DFT results

Formula & Space group & System & Functional & Volume [Å³/atom] & lab value \\
\hline
silver copper indium selenide AgCuIn2Se4 & I-4 & - & HSE & 26.5 & - \\
MnCo2Al & Fm-3m & +2.4% biaxial strain in the (111) plane & CHGNet 0.3.0 (machine-learned potential) & 11.9 & - \\
TiNb5Sb2 & P-4m2 & - & SG4 & 17.8 & - \\
strontium bismuth fluoride Sr2BiF2 & I4/mmm & - & HSE & 24.0 & - \\
Mg2Cd3S4Se & Imm2 & ε_biax = -0.75% in the (001) plane & GGA-PBEsol & 24.4 & - \\
scheelite-type CaMoO4 & I41/a & +1.5% uniaxial strain along [110] & r²SCAN & 13.0 & unstrained CaMoO4 (I41/a): volume 12.99 Å³/atom (298 K, diffraction) \\
lithium strontium antimonide LiSrSb & P-6m2 & - & rSCAN & 28.9 & LiSrSb (Pnma): volume 27.29 Å³/atom (diffraction) \\
MgAg2SiTe4 & I-42m & -1% biaxial strain in the (100) plane & HSE & 31.2 & - \\
NaSc2BiO6 & R3 & at 8 GPa & vdW-DF-cx & 12.2 & - \\
Ag2ZnSnS4 & I-42m & +1% biaxial strain in the (001) plane & r²SCAN+rVV10 & 22.7 & - \\
HfAuAl & P-6m2 & - & r²SCAN+rVV10 & 17.8 & - \\
Ge4SnC3 & P3m1 & - & GGA-PBEsol & 15.6 & - \\
RbCrF6 & R-3 & - & PET-OMat-S (machine-learned potential) & 16.7 & - \\
Tl2Ga2S3Te & P3m1 & - & r²SCAN+D3(BJ) & 26.8 & - \\
LaRu3B2 & P6/mmm & - & GGA-PBEsol & 13.3 & volume 13.63 Å³/atom (diffraction) \\
SrPd2GeP & I4mm & - & HSE & 18.6 & - \\
cubic CdS & F-43m & - & SCAN+rVV10 & 25.0 & volume 24.81 Å³/atom (diffraction) \\
β-Ga2Se3 & - & - & LDA & 23.6 & volume 24.56 Å³/atom (diffraction) \\
Pb5SSe3Te & I4mm & uniaxially strained by -1.5% along [001] & GFN1-xTB (tight binding) & 27.0 & - \\
intermetallic MgY2Ir2 & Immm & pressurized to 1.5 GPa & PET-OMat-S (machine-learned potential) & 20.8 & - \\
LaZnSi & P63/mmc & - & PBEsol+U & 21.7 & - \\
Ba6HfO8 & Fm-3m & - & r²SCAN & 20.7 & - \\
ZnAl2SeS3 & Cm & - & SevenNet-0 (machine-learned potential) & 22.1 & - \\
cadmium mercury zinc oxide CdHgZn5O7 & R3m & - & MACE-MPA-0+D3(BJ) (machine-learned potential) & 13.4 & - \\